1. CoO6Sr2Ta(100) surface (Fm-3m, cubic), NSP calculation: DFT-r2SCAN surface energy σ 1.44 J/m²
2. GaRh3Sb (P4/nmm, tetragonal), He interstitial (He_i): DFT-r2SCAN (remark: in a cell of 20 atoms) Eb of one added He atom -1.37 eV, ΔV on adding one He atom 3.4 Å3
3. Bi3Ca13I9Se4(13-41) surface (R3, rhombohedral): DFT-r2SCAN surface energy σ 0.33 J/m²
4. tricopper arsenide (Cu3As) (Cmcm, orthorhombic): a learned potential, on a structure that the potential relaxed and DFT didn't volume of the MLFF-optimized structure without DFT optimization 14.32 Å3/atom, energy of formation ΔEf from a machine-learned interatomic potential at the geometry optimized with that potential rather than DFT 0.115 eV per atom, MLP-predicted formation energy with respect to competing phases for a structure relaxed by the MLP only, without DFT 134 meV per atom; vs observed: Cu3As (P-3c1): volume = 13.48 Å³/atom (diffraction); Cu3As (phase not stated): formation enthalpy = -11.715 kJ/mol (298.15 K)
5. AlAs3Ga3Sb(11-20) surface (P3m1, trigonal): r2SCAN+rVV10 surface energy σ 0.69 J/m²
6. BiLi2O6Sb (C2, monoclinic): DFT-HSE06 heat of formation -1.43 eV per atom
7. PSe2Ti2(0001) surface (P-3m1, trigonal): DFT-r2SCAN work function Φ 5.47 eV
8. H2RbS3 (C2, monoclinic): r2SCAN+rVV10 mean atomic volume 23.6 Å3/atom
9. Pt4SrTh (F-43m, cubic): r2SCAN, for its lowest face specific surface energy 1.00 J/m², electron work function 2.88 eV
10. Ge3InTe4 (R-3m, rhombohedral): DFT-r2SCAN theoretical band gap Eg 0.00 eV
11. H4Li2O6Te (C2/m, monoclinic): r2SCAN+D4 mean atomic volume 8.3 Å3/atom
12. Ga2Mg2S2Se3 (P-3m1, trigonal): HSE06+D3 mean atomic volume 21.2 Å3/atom
13. Rh5Si4 (P21/m), (100) surface: DFT-r2SCAN work function Φ 4.53 eV
14. O19Ti10 (C2/m, monoclinic): DFT-r2SCAN heat of formation -3.27 eV per atom; vs observed: O19Ti10 (phase not stated): formation enthalpy = -3.205 eV/atom (298 K)
15. RhPtGe2 (Pmn21), (101) surface: DFT-r2SCAN surface energy σ 1.38 J/m²
16. Sc2NiGe6 (Cmce), pH: 7: a Pourbaix diagram (r2SCAN, with tabulated energies of ions and oxides) thermodynamic driving force for aqueous decomposition at pH 7 and a potential of 1.23 V 5.55 eV per atom, proportion of atoms other than O and H forming aqueous or gaseous species at 1.23 V and pH 7 56 %, Pilling–Bedworth ratio for the O-containing solids formed at pH 7 and 1.23 V 0.7
17. MoNb4O13 (Pmm2, orthorhombic): DFT-r2SCAN theoretical direct band gap 2.02 eV
18. Ca3O7Sn2 (Cmc21, orthorhombic): DFT-HSE06 theoretical direct band gap 4.48 eV, theoretical band gap including spin-orbit coupling 4.45 eV
19. PbS2Sc(10-17) surface (R-3m, rhombohedral): DFT-r2SCAN surface energy σ 0.30 J/m²
20. CdSnS2 (Pnma): DFT-r2SCAN mean atomic volume 25.6 Å3/atom
21. CaYCoRuSi2 (P-4m2): DFT-r2SCAN heat of formation -0.68 eV per atom
22. BeLi2Se4Si (Pc, monoclinic): DFT-r2SCAN interband spacing to the next-higher band at the electron band edge 0.72 eV, smallest energy separation to the next band among states near the valence band maximum 0.05 eV, mh* along the lightest direction 0.41 mₑ, largest principal effective mass of holes 2.87 mₑ, splitting between the spin-up and spin-down valence band maxima 0.00 eV, energy separation between the highest and second-highest valence bands at the VBM k-point 0.13 eV
23. calcium metatantalate (CaTa2O6) (Pbcn, orthorhombic): DFT-HSE06 theoretical band gap Eg 6.06 eV; vs observed: CaTa2O6 (phase not stated): band gap = 4.0 eV
24. SeSi4 (Cmcm, orthorhombic): r2SCAN+rVV10 heat of formation -0.11 eV per atom
25. Ac4S4SeTe (P2/m, monoclinic): DFT-HSE06 theoretical band gap Eg 3.11 eV
26. AlAs4GaOs4Pd2Te6 (P-1, triclinic): r2SCAN+rVV10 magnetic moment 0.00 μB per atom
27. GeAs (C2/m), (001) surface: DFT-r2SCAN ionization energy 5.49 eV
28. BiO3Sm (Ibca, orthorhombic), NSP calculation: DFT-r2SCAN (remark: 4f levels left out) theoretical direct band gap 1.93 eV
29. Ta3AuC2Sb (P21/m): DFT-PBEsol theoretical band gap Eg 0.00 eV
30. Ho3Ga5 (Cmcm), (110) surface: DFT-r2SCAN surface energy σ 1.25 J/m²
31. Mg9S2Se5Te2 (Pmn21, orthorhombic): DFT-r2SCAN mass density 3.20 g/cm^3, formation energy with respect to competing phases 33 meV per atom, cohesive energy 3.53 eV per atom
32. CaO8SrU2 (C2/m, monoclinic): DFT-r2SCAN mass density 7.66 g/cm^3, formation energy with respect to competing phases 4 meV per atom